Computed values

cubic MnRhSnTi (F-43m) was studied in DFT-r2SCAN, where its lowest zone-center optical phonon frequency (negative if imaginary) equals 213.0 cm-1.
Within DFT-HSE06, rock-salt GaTe (Fm-3m) (+2.25% biaxial strain in the (001) plane) (remark: without LO-TO splitting) is found to have a highest optical phonon frequency at Γ of 124 cm-1. In experiments on unstrained GaTe (C2/m), the highest zone-centre phonon is 284 cm⁻¹ (Raman scattering).
Within DFT-HSE06, tetragonal GeSb4SnZn2 (I-4) is found to have a ΔH_f of -0.09 eV per atom.
trigonal Ba3O9Sc2Zr (P-3m1) (+1.5% biaxial strain in the (11-20) plane) was studied in MACE-MPA-0 (machine-learned potential) (remark: without LO-TO splitting), where its highest optical phonon frequency at Γ equals 641 cm-1.
Within rVV10, monoclinic Cl6MgZn2 (C2/m) (remark: without LO-TO splitting) is found to have a highest optical phonon frequency at Γ of 317 cm-1.
Within DFT-PBEsol, rhombohedral AlBiCd2O6 (R3) is found to have a lowest zone-center optical phonon frequency (negative if imaginary) of 104.8 cm-1.
GeSi3 (P3m1) (+2.4% biaxial strain in the (0001) plane) was studied in WC, where its average volume per atom equals 21.6 Å³ per atom.
trigonal C2Si2TaV3 (P3m1) was studied in HISS, where its computed band gap E_g equals 0.00 eV.
Within DFT-PBEsol, orthorhombic GeO4Si (Cmmm) (+1.5% shear strain between [001] and [100]) (remark: without LO-TO splitting) is found to have a highest optical phonon frequency at Γ of 872 cm-1.
Na3InP2 (Ibam) (-2% biaxial strain in the (001) plane) was studied in DFT-r2SCAN (remark: without LO-TO splitting), where its highest optical phonon frequency at Γ equals 299 cm-1.
Within PET-OMAD-S (machine-learned potential), Al3PSb2 (I-4m2) (-4.5% biaxial strain in the (001) plane) is found to have an average volume per atom of 24.7 Å³ per atom.
hexagonal B6V2Zr (P6/mmm) was studied in DFT-PBEsol, where its C33 equals 444.8 GPa, its C44 equals 227.2 GPa, its Poisson's ratio (Hill) equals 0.169, its longitudinal sound velocity v_l (polycrystalline) equals 10.23 km s⁻¹, its S-wave velocity of the polycrystalline material equals 6.459 km s⁻¹ and its Debye temperature Θ_D from the average sound velocity equals 1035 K.
tetragonal Al2FeIr2PdTi2 (P-4m2) was studied in r2SCAN-L, where its magnetization M equals 0.08 Bohr magnetons per atom.
Within DFT-PBEsol, tetragonal AlNbRh2 (P4/mmm) is found to have a lowest zone-center optical phonon frequency (negative if imaginary) of 134.7 cm-1, a 300 K lattice-scattering resistivity in the basal plane of 13.00 micro-ohm cm, a phonon contribution to the c-axis resistivity at room temperature of 10.07 micro-ohm cm, an e-ph coupling constant of 0.563 and a mean free path l_e of conduction electrons at room temperature of 10.63 nm.
Within DFT-PBEsol, tetragonal GaH5Rb2 (I4mm) (on the lattice of Rb2AuH5) is found to have a mean nearest-neighbor separation of 1.993 Å and a Ga-site bond length averaged over the 4 nearest neighbours of 1.708 Å.
hexagonal CuGe2La2Pd (P-6m2) (at 3 GPa) was studied in DFT-HSE06, where its density of states N(E) averaged over approximately E_F ± 0.2 eV equals 0.392 states/eV per atom.